Task: estimate the DFT-PBEsol result for the (010) facet of HfTiNi2 intermetallic (P2_1/m, #11) (film 7.9 angstroms in thickness).
Answer: work function 4.2 eV

Q: What does DFT-PBEsol give for the (11-20) facet of radium gallium arsenide (RaGaAs) (P3m1, #156) (film 8.7 angstroms in thickness)?
A: The surface energy is 0.5 J/m2.

Q: What does HISS give for niobium selenide (NbSe4) (C2/c, #15) (remark: doubtful: the cell's symmetry or starting geometry may have kept it from a lower structure)?
A: The density of states within about 0.4 eV of the Fermi level is 0.172 states/eV per atom.

Q: What does DFT-PBEsol give for the (010) facet of rubidium mercury indium telluride (RbHg2InTe4) (I222, #23) (film 8.8 angstroms in thickness)?
A: The computed smallest direct gap is 1.870 eV.

Task: estimate the BEEF-vdW result for Pd3Ni3Ag2Sn4 intermetallic (P2/m, #10).
Answer: density of states within about 0.4 eV of the Fermi level 0.382 states/eV per atom

Task: estimate the BEEF-vdW result for the Va_Sb⁰ defect (site 1 of 2) in palladium copper antimonide (Pd12CuSb3) (P4/mmm, #123) (relative to the pure elements, supercell of 32 atoms) (remark: doubtful: it includes the strain energy of another functional's geometry).
Answer: formation energy 2.2 eV

Task: estimate the DFT (r2SCAN) result for the Bi_Ti defect in strontium titanium fluoride (SrTiF6) (Fm-3m, #225) (1 in every 4 substituted).
Answer: net spin moment of the cell 1 μB and largest spin moment on one atom 0.231 μB

Task: estimate the DFT-PBEsol result for the (010) facet of TiCo6Al5 intermetallic (Cmmm, #65) (film 6.0 angstroms in thickness).
Answer: work function 4.9 eV

Task: estimate the DFT (LDA) result for the Au_Ag⁰ defect (next to 4 Te) in gold silver telluride (AuAg5Te8) (I-4, #82) (relative to the pure elements, supercell of 28 atoms) (remark: doubtful: it includes the strain energy of another functional's geometry).
Answer: formation energy 0.1 eV

Q: What does DFT-PBEsol give for the Va_Ni⁰ defect in PdNi3GeSi3 (R3, #146) (calculated in a cell of 32 atoms) (remark: doubtful: the average over energy may be far from the value at the Fermi level itself, and can even change the other way)?
A: The density of states within about 0.4 eV of the Fermi level is 0.400 states/eV per atom.

Task: estimate the TASK result for the Ca_Ga⁰ defect (4-fold site) in Ca2Ir4Ga3Sn intermetallic (P-4m2, #115) (calculated in a cell of 30 atoms).
Answer: density of states within about 0.4 eV of the Fermi level 0.340 states/eV per atom

Q: What does PET-OMat-S (machine-learned potential) give for Zr3TiNb2Sn2Pb (Amm2)?
A: The volume is 22 Å³/atom.

Q: What does r2SCAN+SOC give for the Va_Al⁰ defect in LaIrAl intermetallic (Pnma, #62) (relative to the pure elements, supercell of 24 atoms) (remark: doubtful: it includes the strain energy of another functional's geometry)?
A: The formation energy is 2.2 eV.

Task: estimate the DFT-PBEsol result for the (001) facet of lithium iron tin oxide (LiFeSn2O6) (C2/c, #15) (film 11.0 angstroms in thickness) (remark: not the ground state).
Answer: magnetic moment 0.5 μB/atom

Task: estimate the DFT (r2SCAN) result for the N_C defect in manganese tin carbide (Mn3SnC) (Pm-3m, #221) (1 in every 7 substituted) (remark: doubtful).
Answer: substitution energy -1.0 eV

Q: What does DFT-PBEsol give for the (001) facet of Mg2YGa4 intermetallic (C2/c, #15) (film 8.6 angstroms in thickness)?
A: The work function is 3.9 eV.

Q: What does DFT-PBEsol give for SrLaAgSTe2 (Cmcm, #63) (remark: without LO-TO splitting)?
A: The highest zone-center phonon is 241 cm-1.

Task: estimate the BEEF-vdW result for the Cu_Zn defect in strontium iridium zinc oxide (SrIrZnO5) (C2/c, #15) (1 in every 4 substituted).
Answer: density of states within about 0.4 eV of the Fermi level 0.540 states/eV per atom, spin polarisation near the Fermi level 2.73 %, net spin moment of the cell 7.573 μB and largest spin moment on one atom 0.950 μB

Task: estimate the DFT-PBEsol result for the Ga_Fe defect in MnFe2Co2Ni7 intermetallic (P4/mmm, #123) (1 in every 8 substituted).
Answer: lattice constant a 3.479 Å, lattice constant c 10.59 Å, mean distance from the doped site to its 12 nearest neighbours 2.491 Å and change in volume per atom 0.190 %

Q: What does r2SCAN+rVV10 give for the Ni_Ga defect in wolframite-type GaTaO4 (12.5% Ni-doped)?
A: The computed widest gap near the Fermi level is 1.716 eV and the computed gap between filled and empty levels is 0.470 eV.
As measured, undoped GaTaO4 (P2/c) has a band gap of 4.61 eV (powder, diffuse reflectance).

Task: estimate the hybrid DFT (HSE06) result for titanium nickel tin sulfide (TiNiSnS3) (P2_1/m, #11).
Answer: computed band gap 0.0 eV

Q: What does PET-MAD-S 1.6 (machine-learned potential) give for the Al_Ti⁰ defect (site 5 of 6) in Ti6Cu5Al intermetallic (P4mm, #99) (relative to the pure elements, supercell of 48 atoms)?
A: The formation energy is 0.0 eV.

Task: estimate the LAK result for Na2AgCl3 (I4/mmm) (remark: doubtful: it includes the strain energy of another functional's geometry).
Answer: formation energy -1.7 eV/atom

Task: estimate the DFT (r2SCAN) result for the (100) facet of manganese silver selenide (MnAg3Se4) (I-42m, #121) (film 8.8 angstroms in thickness).
Answer: mean distance to the nearest neighbour 2.428 Å, distance between the film's outermost nuclei 8.720 Å and shortest distance between two atoms 2.267 Å